* orthorhombic LaI2Cl (Cmcm): r2SCAN+rVV10 average volume per atom 43.0 Å³ per atom
* hexagonal Na2O2 (P-62m): r2SCAN meta-GGA average volume per atom 12.1 Å³ per atom; vs experiment: volume = 12.48 Å³/atom (diffraction)
* rock-salt TaC (Fm-3m): DFT (PBEsol) average volume per atom 10.9 Å³ per atom; vs experiment: volume = 11.04 Å³/atom (diffraction)
* monoclinic Ru3OsGeSi3 (P2_1): r2SCAN meta-GGA average volume per atom 13.4 Å³ per atom